DFT results

r²SCAN gives WIrO4(100) (space group Cmmm, No. 65) (t_film = 13.2 Å) a work function of 5.93 eV.
GGA-PBEsol predicts that Hf6Ni16Ge7 (space group Fm-3m, No. 225) has a unit-cell edge length a of 11.46 Å. Experimentally, Hf6Ni16Ge7 (Fm-3m) has a = 11.606 Å (Mg6Cu16Si7 type).
PBE+D3 predicts that In2SeS (space group R3m, No. 160) (remark: doubtful: it includes the strain energy of another functional's geometry) has a formation enthalpy of -0.58 eV atom⁻¹.
GGA-PBEsol predicts that TiPtSi (space group Pnma, No. 62) has a formation enthalpy of -1.08 eV atom⁻¹.
GFN1-xTB (tight binding) gives the point defect V_Se^× in PtSSe (space group C2/m, No. 12) (36 atoms/cell) an electronic density of states near the Fermi level (within about 0.4 eV) of 0.319 states/eV per atom.
GGA-PBEsol gives wurtzite magnesia(11-20) (t_film = 8.3 Å) a surface energy γ of 1.47 J m-2. In experiments on MgO (Fm-3m), the mean surface energy is 0.957 J/m² (surface free energy, from surface enthalpy and entropy, powder heat capacity calorimetry).
optB88-vdW predicts that HfZrGeSi3N8 (space group Pm, No. 6) (remark: doubtful) has a directionally averaged hole effective mass (harmonic mean) of 1.446 m_0.
GGA-PBE predicts that the (11-20) surface of AgAl6 (space group R-3) (7.5 Å film) has a work function of 4.28 eV.
r²SCAN+D3(BJ)-ATM+SOC predicts that Ga substituting for Si in WSiC2 (space group P63mc) (1 in 8) has an electronic density of states near the Fermi level (within about 0.4 eV) of 0.348 states/eV per atom.
GGA-PBEsol gives Sb substituting for W in WMoN2 (space group P63/mmc) (1 in 8) a unit-cell edge length a of 2.859 Å, a cell length c of 11.46 Å, a mean dopant-site bond length (CN = 6) of 2.306 Å and a relative change in mean atomic volume of 2.335 %.
GGA-PBEsol predicts that CsRbMg2Br3I3 (space group P-6m2, No. 187) has an average high-frequency dielectric constant of 3.412, a static refractive index n(0) averaged over directions of 1.847 and an extraordinary minus ordinary refractive index of -0.008.
GGA-PBE predicts that the point defect C_N (next to 3 Sn and 1 Zr) in Zr3Sn3N8 (space group R-3m, No. 166) (1/16 substitution) has a substitutional energy of 3.19 eV.
GGA-PBE predicts that GaAl (space group R-3m, No. 166) has an electronic density of states near the Fermi level (within about 0.4 eV) of 0.389 states/eV per atom.
optB88-vdW gives zinc silicon nitride(11-20) (space group R3m, No. 160) (t_film = 7.6 Å) a CBM depth below vacuum of 4.27 eV.
GGA-PBEsol predicts that the (001) surface of Pt2Ni3 (space group C2/m) (8.3 Å film) has a surface energy γ of 2.49 J m-2.
GGA-PBEsol predicts that gold(001) (space group Fm-3m, No. 225) (t_film = 12.2 Å) has a computed band gap Eg of 0.00 eV. Experimentally, bulk Au (Fm-3m) has a band gap of 0 eV (a metal, no gap).